First-principles data

| formula | space group | case | experiment | method | result |
|---|---|---|---|---|---|
| orthorhombic La2Co3 intermetallic | Cmce | +1.6% uniaxial strain parallel to [001] | unstrained La2Co3 (Cmce): ordered moment 0.35 μB (powder, for Co, neutron diffraction) | DFT-PBEsol | DOS within ~0.2 eV of EF 0.906 states/eV per atom; spin polarisation near the Fermi level -28.83 %; maximum local spin moment 0.812 Bohr magnetons; E(ε) − E(0) 0.318 meV per atom; axial stress under uniaxial loading (tensile positive) 0.331 GPa |
| half-Heusler MnPtSb | - | - | ordered moment 4.02 μB (half-Heusler, for Mn, spin moment only, XMCD sum rules) | revPBE | DOS within ~0.2 eV of EF 0.310 states/eV per atom; mean magnitude of the group velocity on the Fermi surface 7.065 10⁵ m/s; spin polarisation near the Fermi level 60.55 %; maximum local spin moment 3.862 Bohr magnetons |
| trigonal cobalt nickel silicide Co2NiSi6 | P-3m1 | - | - | LAK | DOS within ~0.2 eV of EF 0.215 states/eV per atom |
| orthorhombic InGa2N2Sb | Imm2 | - | - | DFT-PBE | DOS within ~0.2 eV of EF 0.173 states/eV per atom |